Simulation summary

Within PET-MAD-S 1.6 (machine-learned potential), MgCd3S3Se in P3m1 (+2.4% biaxial strain in the (0001) plane, other dimensions held) is found to have an energy relative to the unstrained cell of 11.29 meV/atom and a mean in-plane stress, positive in tension of 2.825 GPa. Ti2Co in I4/mmm (4 GPa) was studied in hybrid DFT (HSE06), where its calculated band gap equals 0.00 eV. In experiments on Ti2Co (Fd-3m) at ambient pressure, the band gap is 0 eV (a metal, no gap). Mg3Hg3Zn2O8 in P4mm (on the lattice of Mg3Cd3Zn2O8) was studied in DFT (LDA), where its density of states within about 0.4 eV of the Fermi level equals 0.084 states/eV per atom. ScInAl2N4 in R3m was studied in DFT (LDA), where its formation energy equals -1.27 eV per atom. KLaSTe in R3m was studied in DFT (PBEsol), where its elastic constant C13 equals 19.99 GPa, its elastic constant C33 equals 45.69 GPa, its elastic constant C44 equals 19.19 GPa, its Poisson's ratio (Hill average) equals 0.256, its longitudinal speed of sound in a polycrystal equals 3.678 km/s and its transverse speed of sound in a polycrystal equals 2.106 km/s. Mg2NiN2 in C2/m (biaxially strained by -1.5% in the (001) plane) was studied in DFT (r2SCAN), where its lattice constant a equals 10.26 Å, its lattice constant b equals 4.041 Å, its lattice constant c equals 6.727 Å, its density equals 3.816 g/cm³, its mean distance to the nearest neighbour equals 1.915 Å and its shortest distance from Ni to its first shell of neighbours equals 1.798 Å. Cs2Ba2AsSb in P4mm was studied in DFT (LDA), where its calculated band gap equals 0.67 eV. In3SbTe2 in P-3m1 was studied in DFT (LDA), where its volume equals 28.0 Å³ per atom. SrYAgSeTe2 in Cmcm was studied in DFT (r2SCAN), where its formation energy equals -1.54 eV per atom. Within DFT (PBEsol), InGa2PAs2 in Cm is found to have a formation energy of -0.28 eV per atom. Sc4YAl3N8 in R3m was studied in N12 (remark: doubtful: the gap is so narrow that the bands may be crossed or inverted), where its calculated band gap equals 0.12 eV. Y3InO6 in R3 was studied in MACE-MPA-0 (machine-learned potential), where its formation energy equals -3.17 eV per atom. Within optB88-vdW, ceria (CeO2) in Fm-3m (+1.5% shear strain between [001] and [110]) is found to have an energy relative to the unstrained cell of 0.177 meV/atom and a shear stress of 0.291 GPa. Within hybrid DFT (HSE06), Ga2AlAs3 in P3m1 (biaxially strained by +3.6% in the (0001) plane) is found to have a strain normal to the (0001) plane of -1.261 %. In2GaTe2Se in P-3m1 (biaxially strained by -1.5% in the (11-20) plane) was studied in hybrid DFT (HSE06), where its volume equals 26.6 Å³ per atom. Sc3GaN4 in Pmmm was studied in DFT (r2SCAN), where its volume equals 11.0 Å³ per atom. Within DFT (LDA), C40 CrSi2 in P6222 is found to have a calculated smallest direct gap of 0.489 eV. In experiments on CrSi2 (P6222), the smallest direct gap is 0.67 eV (optical absorption). Within DFT (PBEsol), InRh2Si in P4/mmm (lattice fixed to that of MgRh2Si) is found to have a resistivity from phonons at 300 K (in the basal plane) of 15.54 μΩ cm, a resistivity from phonons at 300 K (along c) of 14.52 μΩ cm, an electron-phonon coupling constant λ of 0.375 and an electrons' mean free path at 300 K of 9.658 nm. SiC in P-4m2 was studied in GFN1-xTB (tight binding), where its volume equals 11.3 Å³ per atom. As measured, SiC (24-layer polytype, R3m) has a volume of 10.37 Å³/atom (diffraction). TiPt3 in I4/mmm was studied in RPA@r2SCAN, where its formation energy equals -0.84 eV per atom. W2MoS6 in Cm (+2.4% (001) biaxial strain, out-of-plane dimension fixed) was studied in rVV10, where its energy relative to the unstrained cell equals 9.348 meV/atom and its mean in-plane stress, positive in tension equals 3.135 GPa. Within DFT (r2SCAN), MgHg4Se2Te3 in I-4m2 is found to have a density of 7.039 g/cm³, a mean distance to the nearest neighbour of 2.738 Å, a lattice constant a of 4.531 Å, a lattice constant c of 31.43 Å and a mean distance from the Hg site to its 4 nearest neighbours of 2.799 Å. Within DFT (LDA), KAg2Cl3 in Immm is found to have a formation energy of -1.03 eV per atom. K2CdThTe3S in Pm was studied in DFT (PBEsol), where its hole mass (harmonic mean over directions) equals 0.617 m_e, its shear modulus (Hill average) equals 11.58 GPa, its Young's modulus (Hill average) equals 29.11 GPa, its highest zone-centre vibration of the computed cell equals 357.2 cm⁻¹, its Poisson's ratio (Hill average) equals 0.257 and its longitudinal speed of sound in a polycrystal equals 2.658 km/s. Ca2AsPS6 in R3 (biaxially strained by +0.5% in the (0001) plane) was studied in HSE12, where its calculated band gap equals 3.76 eV. tetragonal perovskite PbTiO3 (uniaxial strain ∥ [100]: -1%) was studied in PET-OMAD-S (machine-learned potential), where its volume equals 12.7 Å³ per atom. In experiments on unstrained PbTiO3 (P4mm), the volume is 12.66 Å³/atom (90 K, diffraction). PbBr3 in C2/m ([100], [010] shear strain component = +3.38%) was studied in rVV10 (remark: without LO-TO splitting), where its highest zone-center phonon frequency equals 207 cm⁻¹. GaAl2BAs4 in Amm2 was studied in DFT (PBEsol), where its bulk modulus equals 80 GPa. Lu6In2O in Fm-3m was studied in LAK, where its calculated band gap equals 0.00 eV. Within hybrid DFT (HSE06), AgAlTe2 in Pmn2_1 (biaxially strained by +1.6% in the (100) plane) is found to have a calculated band gap of 0.60 eV. Measurements on unstrained AgAlTe2 (chalcopyrite, I-42d) find a band gap of 2.2 eV. ZnInAl3 in Cm was studied in hybrid DFT (HSE06), where its volume equals 19.6 Å³ per atom. Within optB88-vdW, NbZr4TiN6 in P4mm is found to have a calculated band gap of 0.00 eV.